Calculated properties

PbO2 (I4/m) (-4.5% uniaxial strain along [110], other dimensions held) was studied in DFT-PBEsol, where its lowest optical phonon at the zone centre (negative if imaginary) equals 42.43 cm⁻¹.
Within DFT-r2SCAN, AuLa2LiO2Se2 (#115) is found to have a hole mass (harmonic mean over directions) of 0.555 m_e.
As measured, unstrained AgPt3 (Pm-3m) has a volume of 14.83 Å³/atom (diffraction). L1₂-ordered AgPt3 (+2.4% biaxial strain in the (001) plane) was studied in EAM (force field), where its volume equals 15.3 Å³/atom.
Within MACE-MPA-0 (machine-learned potential), CeCuOS (P4/nmm) is found to have a lowest optical phonon at the zone centre (negative if imaginary) of 64.89 cm⁻¹.
Within DFT-r2SCAN, the Sr-Mg-Cu compound SrMgCu2 (#166) is found to have an energy of formation of -0.05 eV/atom.
Within GW (G0W0 from PBE), BaScF5 (barium scandium fluoride) (#123) is found to have a calculated smallest direct gap of 9.166 eV.
Ta2Se (tantalum selenide) (#129) (+2% biaxial strain in the (001) plane) was studied in SCAN+rVV10, where its density of states within about 0.2 eV of the Fermi level equals 0.527 states/eV per atom, its energy relative to the unstrained cell equals 15.48 meV/atom and its mean in-plane stress, positive in tension equals 6.780 GPa.
Within evGW0@r2SCAN, Sr2CaTe3 (strontium calcium telluride) (#164) is found to have a calculated smallest direct gap of 4.239 eV.
Within DFT-PBEsol, GeN4SiZn2 (#82) is found to have a bulk modulus of 197 GPa.
Ba4GeS4Se4Si (#6) was studied in PET-OMat-S (machine-learned potential), where its elastic Debye temperature equals 193.7 K.
Within PET-OMAD-S (machine-learned potential), Sc2In2GaN5 (scandium indium gallium nitride) (#166) is found to have an energy of formation of -0.77 eV/atom.
TiCrRu5Ir (Amm2) (at 16 GPa) was studied in WC, where its density of states within about 0.2 eV of the Fermi level equals 0.982 states/eV per atom.
Li2Cu2TiS4 (lithium copper titanium sulfide) (#121) was studied in PET-MAD-S 1.6 (machine-learned potential) (remark: without LO-TO splitting), where its top optical phonon equals 451 cm-1.
Ge2NbSb2Zr (#99) (-3% biaxial strain in the (001) plane, other dimensions held) was studied in DFT (LDA), where its density of states within about 0.2 eV of the Fermi level equals 0.257 states/eV per atom, its energy relative to the unstrained cell equals 35.70 meV/atom and its mean in-plane stress, positive in tension equals -10.50 GPa.
the Ba-Ca-Ga compound BaCaGa (#129) was studied in DFT-PBEsol, where its energy of formation equals -0.31 eV/atom.
the Co-Fe-Pb compound Co2FePb (#225) was studied in SCAN, where its density of states within about 0.2 eV of the Fermi level equals 0.164 states/eV per atom, its mean Fermi velocity equals 9.761 10⁵ m/s, its spin polarisation near the Fermi level equals 87.52 % and its largest spin moment on one atom equals 3.146 μB.
Within LAK, hcp Ru (P63/mmc) is found to have a density of states within about 0.2 eV of the Fermi level of 0.803 states/eV per atom and a mean Fermi velocity of 6.796 10⁵ m/s.
LiGaSe2 (lithium gallium selenide) (#115) was studied in DFT-PBEsol (remark: doubtful), where its static permittivity equals 9.0.
HfFeIrIn (F-43m) (+1.2% biaxial strain in the (110) plane) was studied in OFR2, where its volume equals 15.9 Å³/atom.
Al5AsSb4 (#8) was studied in DFT-HSE06, where its mean electron mass equals 0.33 m_e.
F2OS (#29) was studied in r2SCAN+D3(BJ) (remark: without LO-TO splitting), where its top optical phonon equals 1285 cm-1.
Within GLLB-SC, MgSe4SiTl2 (#121) is found to have a hole mass (harmonic mean over directions) of 0.698 m_e.
Experiment gives CaO3Zr (Pm-3m) a volume of 12.99 Å³/atom (diffraction). Within DFT-r2SCAN, cubic perovskite CaO3Zr is found to have a volume of 13.9 Å³/atom.
Rb2NaInBr4 (rubidium sodium indium bromide) (#10) was studied in DFT-HSE06, where its density equals 3.490 g/cm³, its mean distance to the nearest neighbour equals 3.248 Å, its lattice constant a equals 8.146 Å, its lattice constant b equals 4.723 Å, its lattice constant c equals 8.229 Å and its β of the conventional cell equals 109.2 °.
Ca4Cl5P (#12) (+2% uniaxial strain along [100], other dimensions held) was studied in MACE-MPA-0 (machine-learned potential), where its energy relative to the unstrained cell equals 1.879 meV/atom and its uniaxial stress, positive in tension equals 0.999 GPa.
SrGa2Se2Te2 (Cccm) was studied in vdW-DF3-opt1, where its hole mass (harmonic mean over directions) equals 0.594 m_e.
CuAlSTe (I212121) was studied in DFT-PBEsol, where its mean electron mass equals 0.18 m_e.
Within DFT-PBEsol, Ga6AlBi7 (R3m) (remark: doubtful; metallic, and in good metals electrons carry most of the heat; the lattice part leaves out scattering by electrons, so may be too high) is found to have a mean lattice thermal conductivity at 300 K of 9.694 W/(m K), a lattice thermal conductivity across the c axis at 300 K of 10.02 W/(m K) and a mean lattice thermal conductivity at 300 K with a single isotope of each element of 9.742 W/(m K).
Within SG4, BaCl4F4Sr3 (#107) is found to have a mean electron mass of 0.49 m_e.
Within DFT-HSE06, Ge5SSe2Te2 (#160) is found to have a calculated smallest direct gap of 0.870 eV and a hole mass (harmonic mean over directions) of 0.411 m_e.
Within PET-OMAD-S (machine-learned potential), Mg2Sc6N (magnesium scandium nitride) (#225) (remark: without LO-TO splitting) is found to have a top optical phonon of 438 cm-1.
CoNbVO6 (P1) was studied in DFT-PBEsol, where its density equals 4.891 g/cm³, its mean distance to the nearest neighbour equals 1.801 Å, its lattice constant a equals 3.603 Å, its lattice constant b equals 5.047 Å, its lattice constant c equals 6.499 Å and its mean distance from the Co site to its 4 nearest neighbours equals 2.034 Å.